[r2SCAN] tetragonal HgPb3Se4 [P4/mmm, No. 123]: formation energy = -0.51 eV per atom
[HISS] orthorhombic In2Pu [Cmmm, No. 65] (remark: not the ground state): net magnetic moment = 0.00 μB per atom
[EAM (force field)] TiCo2Al5 [I4/mmm] (remark: doubtful: it relaxed to a cell whose proportions differ from the given one's by over 8%): lowest optical phonon at the zone centre (negative if imaginary) = 123.1 cm⁻¹
[SevenNet-0 (machine-learned potential)] monoclinic NbTiSe4 [C2/m, No. 12] (remark: without LO-TO splitting): highest zone-center phonon frequency = 282 cm⁻¹
[TM] monoclinic ReAg3F7 [Cm, No. 8]: net magnetic moment = 0.27 μB per atom
[r2SCAN] monoclinic Nb2Ta2Ti2C3 [C2/m, No. 12], uniaxially strained by +0.75% along [100]: lattice constant a = 11.02 Å, lattice constant b = 3.122 Å, lattice constant c = 7.457 Å, density = 9.134 g/cm³, mean distance to the nearest neighbour = 2.151 Å, shortest distance from C to its first shell of neighbours = 2.142 Å
[r2SCAN+D3(BJ)] rhombohedral ordered Hf0.75Ti0.25Se2 [R-3m, No. 166]: volume = 24.9 Å³ per atom
[PBEsol] tetragonal LiCu2Sc3 [P4/mmm, No. 123]: formation energy = -0.12 eV per atom
[HSE06] orthorhombic Ta2O5 [Pmmn, No. 59], uniaxially strained by -0.5% along [100]: calculated band gap = 3.60 eV [expt.: unstrained Ta2O5 (phase not stated): band gap 3.9 eV]
[optB88-vdW+U] triclinic C34H42N6NiS4 [P-1, No. 2]: volume = 9.8 Å³ per atom [expt.: volume 10.96 Å³/atom (296 K, diffraction)]
[rVV10] monoclinic MoMgO4 [C2/c, No. 15] (remark: doubtful): hole mass (harmonic mean over directions) = 1.450 m_e
[r2SCAN+rVV10] monoclinic OsSe2Br12 [C2/m, No. 12]: net magnetic moment = 0.13 μB per atom
[PBEsol] cubic AlNi2Mg [Fm-3m, No. 225]: bulk modulus = 134 GPa
[PBEsol] monoclinic Si7C [Pm, No. 6]: volume = 17.2 Å³ per atom
[MACE-MPA-0 (machine-learned potential)] TaRu4 [I4/m]: lowest optical phonon at the zone centre (negative if imaginary) = 95.96 cm⁻¹
[HSE06] TaSn3S2Se6 [P2/m] (remark: doubtful: it includes the strain energy of another functional's geometry): formation energy = -0.47 eV per atom
[HSE06] monoclinic ordered Mg0.8Zn0.2Se0.2Te0.8 [Cm, No. 8], under biaxial strain of +2.25% in the (001) plane: longest distance from Zn to its first shell of neighbours = 2.717 Å, strain normal to the (001) plane = -2.447 %
[HSE06] CuFeO2 [P63/mmc], spins up-down-up-down: largest spin moment on one atom = 1.033 μB [expt.: CuFeO2 (R-3m): ordered moment 4.4 μB (for Fe, by neutron diffraction)]
[PBEsol] Mg2Y2O5 [P63/mmc]: lowest optical phonon at the zone centre (negative if imaginary) = 44.87 cm⁻¹
[PET-OMAD-S (machine-learned potential)] orthorhombic Zn3Sn2Se2Te3 [Imm2, No. 44]: volume = 24.0 Å³ per atom
[r2SCAN] orthorhombic ordered Cd0.2Hg0.2Zn0.6Se [Imm2, No. 44], under biaxial strain of +3% in the (001) plane: mean electron effective mass = 0.09 electron masses
[r2SCAN+D3(BJ)] rhombohedral SnS2 [R-3m, No. 166]: shear modulus (Hill average) = 22.68 GPa, Young's modulus (Hill average) = 56.19 GPa, elastic constant C11 = 136.6 GPa, elastic constant C12 = 33.51 GPa, elastic constant C13 = 10.68 GPa
[r2SCAN] orthorhombic Sn2ZrHf5Ge [Amm2, No. 38], [010] axis strained by +2.4%, remaining dimensions unchanged: density of states within about 0.2 eV of the Fermi level = 0.336 states/eV per atom, uniaxial stress, positive in tension = 5.025 GPa
[LDA] orthorhombic AuCaO2 [Cmmm, No. 65] (remark: doubtful: it includes the strain energy of another functional's geometry): formation energy = -1.73 eV per atom